GeO6Si2 (No. 5), biaxially strained by +0.5% in the (001) plane; DFT (PBE); V/N: 13.8 Å³ per atom
In2O (Pn-3m); r2SCAN+rVV10; density of states within about 0.2 eV of the Fermi energy: 0.413 states/eV per atom
ordered Mg0.5Cd0.5S (No. 160), biaxially strained by +1% in the (0001) plane; DFT (PBEsol); hole eff. mass (directional harmonic avg.): 0.454 mₑ; strain energy: 1.306 meV per atom; mean in-plane normal stress in the tension-positive convention: 0.999 GPa
InGaSb2 (P3m1), -1% biaxial strain in the (0001) plane; PW91; V/N: 32.4 Å³ per atom
Cu2Mn3PtSb3 (No. 156); PET-OMat-S (machine-learned potential); B0: 80 GPa
ordered Hf0.2Ti0.8Se2 (No. 164), 6 GPa; PBE+D3(BJ); V/N: 19.1 Å³ per atom
InGa2ScN4 (P3m1), +1% uniaxial strain along [0001]; HSEsol; calculated Eg^dir: 2.164 eV
TiO2 (P3221), +1.5% biaxial strain in the (0001) plane, other dimensions held; GFN1-xTB (tight binding) (remark: doubtful); conduction-band effective mass: 2.03 mₑ [experiment: unstrained TiO2 (anatase, I41/amd): electron mass = 1 m_e (smallest effective mass, slightly oxygen-deficient)]
InMg5 (No. 189), biaxially strained by +2.4% in the (0001) plane; DFT (PBEsol) (remark: doubtful); density of states within about 0.2 eV of the Fermi energy: 0.423 states/eV per atom
LaOBiTe2 (P4/nmm); PBE+D3(BJ); crystallographic density Dx: 7.186 g/cm³; average nearest-neighbor distance ⟨dNN⟩: 2.730 angstrom; length of lattice vector a: 4.266 angstrom; unit-cell edge length c: 15.72 angstrom; mean distance between the Te site and its first-shell neighbors: 3.047 angstrom
Ba2CrCuF8 (No. 69), biaxially strained by +1.5% in the (100) plane; PET-OMat-S (machine-learned potential); strain energy: 2.235 meV per atom; mean in-plane normal stress in the tension-positive convention: 1.359 GPa
MgNi4Pb (No. 187), 10 GPa; DFT (PBEsol); length of lattice vector a: 4.174 angstrom; unit-cell edge length c: 5.039 angstrom; crystallographic density Dx: 10.18 g/cm³; average nearest-neighbor distance ⟨dNN⟩: 2.417 angstrom
Li2CuP (Cmcm); PET-OMat-S (machine-learned potential); V/N: 14.7 Å³ per atom [experiment: Li2CuP (P-3m1): volume = 13.68 Å³/atom (diffraction)]
ordered ZrPCl0.5Br0.5, ultrathin sheet, under an in-plane biaxial strain of +1%; hybrid DFT (HSE06) (remark: doubtful: the step to a band edge, which was taken from another method's bands, may not hold here); conduction band minimum below the vacuum level: 3.63 eV
AsBaPZn2 (No. 156); DFT-LDA; calculated Eg^dir: 0.445 eV
tungstia (No. 221), +2% uniaxial deformation along [001]; DFT (PBEsol); V/N: 14.0 Å³ per atom [experiment: unstrained WO3 (P21/c): volume = 13.24 Å³/atom (diffraction)]
ZnHgI4 (P-4m2), -1.2% biaxial strain in the (001) plane; SCAN; calculated Eg^dir: 1.824 eV
O6PbSr2Ti (No. 99); DFT-LDA (remark: doubtful: it relaxed to a cell whose proportions differ from the given one's by over 8%); hole eff. mass (directional harmonic avg.): 1.469 mₑ
Cd4S3SnTe2 (No. 107); TPSS; density of states within about 0.2 eV of the Fermi energy: 0.168 states/eV per atom
ordered W0.5Mo0.5S0.5Te1.5 (No. 44), (010) in-plane biaxial strain of -3%, no out-of-plane cell relaxation; DFT-LDA; strain energy: 27.52 meV per atom; mean in-plane normal stress in the tension-positive convention: -6.941 GPa
ordered KTa0.5Nb0.5O3 (No. 99), +1.5% uniaxial deformation along [100]; WC (remark: doubtful); conduction-band effective mass: 0.41 mₑ
orthorhombic tridymite (silicon(IV) oxide) (No. 20), +1% uniaxial deformation along [001]; Tersoff (force field); V/N: 15.8 Å³ per atom [experiment: unstrained SiO2 (C2221): volume = 15.08 Å³/atom (diffraction)]
ordered Sn0.25Si0.75O2 (No. 71), biaxially strained by -2% in the (001) plane; DFT (PBE); length of lattice vector a: 5.575 angstrom; b-axis lattice constant: 5.994 angstrom; unit-cell edge length c: 6.368 angstrom; crystallographic density Dx: 5.166 g/cm³; average nearest-neighbor distance ⟨dNN⟩: 1.788 angstrom; shortest O nearest-neighbour distance: 1.734 angstrom
NaNbRbSe2 (No. 156); DFT-LDA; calculated VBM–CBM gap: 0.00 eV
Ti (Im-3m), at 1.5 GPa; DFT (PBE); density of states within about 0.2 eV of the Fermi energy: 2.257 states/eV per atom; mean Fermi velocity ⟨vF⟩: 3.011 10⁵ m/s
S3Se5W3Zr (No. 156); GFN1-xTB (tight binding); VRH shear modulus G: 28.99 GPa; VRH-averaged elastic modulus E: 74.04 GPa; C11: 157.8 GPa; C12: 42.64 GPa; C13: 14.52 GPa; C33: 78.28 GPa
MnP-type iron(III) phosphide (No. 62), +3.38% shear, axes [010] and [001]; DFT (r2SCAN); magnetic moment per atom: 0.00 μ_B/atom
Cl6LuY (No. 5), -1% uniaxial deformation along [100]; PBE+D3(BJ); length of lattice vector a: 6.701 angstrom; b-axis lattice constant: 11.74 angstrom; unit-cell edge length c: 6.374 angstrom; crystallographic density Dx: 3.366 g/cm³; average nearest-neighbor distance ⟨dNN⟩: 2.599 angstrom; shortest Cl nearest-neighbour distance: 2.590 angstrom
TlSe-type thallium indium sulfide (No. 140); DFT (r2SCAN); E_f: -0.70 eV per atom
rock-salt rubidium bromide, biaxially strained by +3% in the (110) plane; GW (G0W0 from PBE); calculated VBM–CBM gap: 6.49 eV [experiment: unstrained RbBr (rock salt, Fm-3m): band gap = 7.2 eV (mostly low-temperature values)]
Li2LuCl5 (I4/m), -1.5% uniaxial strain along [110]; DFT-LDA; strain energy: 0.532 meV per atom; σ_uniaxial (tensile > 0): -0.462 GPa
CdHg6Se2Te5 (R3m); DFT-LDA; V/N: 32.2 Å³ per atom